Simulation summary

Within PET-OMat-S (machine-learned potential), Hf$_{4}$CN$_{3}$ (space group Pm$\bar{3}$m, #221) is found to have a mean atomic volume of 11.9 Å³/atom.

Ta$_{2}$Nb$_{4}$AsP$_{5}$ (space group Imm2, #44) (under biaxial strain of +1.5% in the (001) plane) was studied in PET-OMAD-S (machine-learned potential), where its mean atomic volume equals 16.0 Å³/atom.

PbSiP$_{2}$ (space group P3m1, #156) was studied in PBE+D3(BJ), where its mean atomic volume equals 25.4 Å³/atom.

indium(III) oxide (space group P3$_{1}$21, #152) (under biaxial strain of -1% in the (11$\bar{2}$0) plane) was studied in MACE-MPA-0 (machine-learned potential), where its mean atomic volume equals 12.6 Å³/atom. When unstrained In2O3 (R-3c) is measured, the volume is 12.61 Å³/atom (diffraction).

InAlPAs (space group P-4m2) was studied in DFT-PBE, where its mean atomic volume equals 24.9 Å³/atom.

Within DFT-PBE, LaAg$_{2}$Al$_{3}$ (space group P6/mmm, #191) is found to have a mean atomic volume of 20.3 Å³/atom.

elemental silver (space group Fm$\bar{3}$m, #225) was studied in DFT-PBEsol, where its mean atomic volume equals 16.6 Å³/atom. In experiments on it, the volume is 17.06 Å³/atom (diffraction).

Within PBE+U, Na$_{4}$Ag$_{2}$Fe$_{3}$O$_{6}$ (space group C2/c, #15) is found to have a mean atomic volume of 13.9 Å³/atom.

K$_{2}$TaNbO$_{6}$ (space group P4/mmm, #123) was studied in SevenNet-0 (machine-learned potential), where its mean atomic volume equals 13.2 Å³/atom.

Mo3TlTe3 (space group P63/m) was studied in LAK, where its mean atomic volume equals 28.8 Å³/atom. In experiments on Mo3TlTe3 (P63/m), the volume is 25.20 Å³/atom (diffraction).

ZrZn2In (space group P4/mmm) was studied in revPBE, where its mean atomic volume equals 18.8 Å³/atom.

Within DFT (LDA), YGaPSb (space group Pmm2, #25) is found to have a mean atomic volume of 28.2 Å³/atom.